{"formula": "rhombohedral As2Au3CsRb2", "sg": "#166", "case": "silver substituting for gold, 1 in every 12 substituted", "xc": "HSE06 hybrid DFT", "theoretical widest band gap in the vicinity of the Fermi level [eV]": 1.749, "theoretical electronic gap between occupied and empty levels [eV]": 1.749}
{"formula": "orthorhombic Al4GeO10Si", "sg": "#38", "case": "sulfur substituting for oxygen (site 4 of 6), 1 in every 30 substituted", "xc": "HSE12", "remark": "doubtful: the cell isn't fully relaxed", "theoretical widest band gap in the vicinity of the Fermi level [eV]": 4.943, "theoretical electronic gap between occupied and empty levels [eV]": 4.943}
{"formula": "cubic silver tetracyanoborate (AgBC4N4)", "sg": "#215", "case": "bromine substituting for nitrogen, 1 in every 16 substituted", "xc": "DFT (PBEsol)", "theoretical widest band gap in the vicinity of the Fermi level [eV]": 1.947, "theoretical electronic gap between occupied and empty levels [eV]": 0.919}
{"formula": "monoclinic O6Sr2TiZr", "sg": "#12", "xc": "DD-r2SCANH", "theoretical widest band gap in the vicinity of the Fermi level [eV]": 4.878, "theoretical electronic gap between occupied and empty levels [eV]": 4.878}
{"formula": "Ga3SiCN3", "sg": "Pm", "xc": "DFT (PBEsol)", "theoretical widest band gap in the vicinity of the Fermi level [eV]": 2.544, "theoretical electronic gap between occupied and empty levels [eV]": 2.544}
{"formula": "monoclinic potassium cyanamide (K2CN2)", "sg": "#12", "case": "strontium substituting for potassium, 1 in every 14 substituted", "xc": "DFT (PBEsol)", "theoretical widest band gap in the vicinity of the Fermi level [eV]": 2.994, "theoretical electronic gap between occupied and empty levels [eV]": 0.000}
{"formula": "monoclinic Al2AsSb", "sg": "#6", "xc": "r2SCAN0", "theoretical widest band gap in the vicinity of the Fermi level [eV]": 2.204, "theoretical electronic gap between occupied and empty levels [eV]": 2.204}
{"formula": "indium monosulfide (InS)", "case": "tin substituting for indium in a sheet, 1 in every 18 substituted", "xc": "HSE06 hybrid DFT", "theoretical widest band gap in the vicinity of the Fermi level [eV]": 1.748, "largest local spin magnetic moment μ_spin [μB]": 0.121}
{"formula": "rhombohedral F6HgMn", "sg": "#148", "case": "neutral fluorine vacancy, periodic cell with 32 atoms", "xc": "HSE06 hybrid DFT", "theoretical widest band gap in the vicinity of the Fermi level [eV]": 3.008, "theoretical electronic gap between occupied and empty levels [eV]": 3.008, "total spin magnetic moment of the cell [μB]": 13, "largest local spin magnetic moment μ_spin [μB]": 3.719}
{"formula": "WMo3Se2Te6", "sg": "Cm", "xc": "HSE06 hybrid DFT", "theoretical widest band gap in the vicinity of the Fermi level [eV]": 0.960, "theoretical electronic gap between occupied and empty levels [eV]": 0.960}
{"formula": "tetragonal Cl4ORe", "sg": "#79", "case": "nitrogen substituting for oxygen, 1 in every 5 substituted", "xc": "HSE06 hybrid DFT", "remark": "doubtful", "theoretical widest band gap in the vicinity of the Fermi level [eV]": 1.018}
{"formula": "monoclinic AsSb3Sn2Zn2", "sg": "#5", "xc": "HISS", "theoretical widest band gap in the vicinity of the Fermi level [eV]": 0.803, "theoretical electronic gap between occupied and empty levels [eV]": 0.803}
{"formula": "monoclinic barium metavanadate (BaV2O6)", "sg": "#12", "xc": "DFT (PBEsol)", "theoretical widest band gap in the vicinity of the Fermi level [eV]": 2.872, "theoretical electronic gap between occupied and empty levels [eV]": 2.872}
{"formula": "α-cristobalite silica", "case": "carbon substituting for oxygen, 3.12% C substitution", "xc": "HSE06 hybrid DFT", "theoretical widest band gap in the vicinity of the Fermi level [eV]": 4.032, "theoretical electronic gap between occupied and empty levels [eV]": 4.032, "total spin magnetic moment of the cell [μB]": 2, "largest local spin magnetic moment μ_spin [μB]": 1.020, "expt.": "undoped SiO2 (amorphous, fused silica): band gap = 9.0 eV (298 K)"}
{"formula": "orthorhombic LaGaO3", "sg": "Pnma", "case": "Er substituting for La, 1 in 8", "xc": "HSE06 hybrid DFT", "remark": "doubtful", "theoretical widest band gap in the vicinity of the Fermi level [eV]": 5.505, "expt.": "undoped LaGaO3 (Pnma): band gap = 4.4 eV"}
{"formula": "cubic Mg3Se4Zn", "sg": "#215", "xc": "HSE06 hybrid DFT", "theoretical widest band gap in the vicinity of the Fermi level [eV]": 3.174, "theoretical electronic gap between occupied and empty levels [eV]": 3.174}
{"formula": "Ba2SnTe3", "sg": "P-3m1", "case": "neutral Ba vacancy, 24-atom cell", "xc": "HSE06 hybrid DFT", "remark": "doubtful: the cell, or its vacuum, may be too small for this result", "theoretical widest band gap in the vicinity of the Fermi level [eV]": 0.727, "theoretical electronic gap between occupied and empty levels [eV]": 0.594}
{"formula": "Ga3AlSe4", "sg": "P63mc", "xc": "B1WC", "theoretical widest band gap in the vicinity of the Fermi level [eV]": 1.885, "theoretical electronic gap between occupied and empty levels [eV]": 1.885}
{"formula": "hexagonal GeSb4Te7", "sg": "P-3m1", "case": "Mn substituting for Ge, 1 in 4", "xc": "HSE06 hybrid DFT", "theoretical widest band gap in the vicinity of the Fermi level [eV]": 0.592, "theoretical electronic gap between occupied and empty levels [eV]": 0.592, "total spin magnetic moment of the cell [μB]": 5, "largest local spin magnetic moment μ_spin [μB]": 4.456, "expt.": "GeSb4Te7 (amorphous): optical gap = 0.5 eV (film, optical transmission)"}
{"formula": "Hg2Zn4S3Se3", "sg": "P3m1", "xc": "rVV10", "theoretical widest band gap in the vicinity of the Fermi level [eV]": 0.326, "theoretical electronic gap between occupied and empty levels [eV]": 0.326}
{"formula": "orthorhombic Bi2S4Sr", "sg": "#63", "case": "arsenic substituting for sulfur (next to 4 Bi), 12.5% As substitution", "xc": "WC", "remark": "doubtful", "theoretical widest band gap in the vicinity of the Fermi level [eV]": 0.214}
{"formula": "monoclinic Se5TeZn6", "sg": "#8", "xc": "LMBJ", "theoretical widest band gap in the vicinity of the Fermi level [eV]": 2.353, "theoretical electronic gap between occupied and empty levels [eV]": 2.353}
{"formula": "rhombohedral Cd2InO6Sb", "sg": "#146", "xc": "BLYP", "theoretical widest band gap in the vicinity of the Fermi level [eV]": 0.734, "theoretical electronic gap between occupied and empty levels [eV]": 0.734}
{"formula": "monoclinic Mo3Se5Te3W", "sg": "#6", "case": "neutral selenium-on-tellurium antisite (site 3 of 3), periodic cell with 24 atoms", "xc": "HSE06 hybrid DFT", "theoretical widest band gap in the vicinity of the Fermi level [eV]": 1.254, "theoretical electronic gap between occupied and empty levels [eV]": 1.254}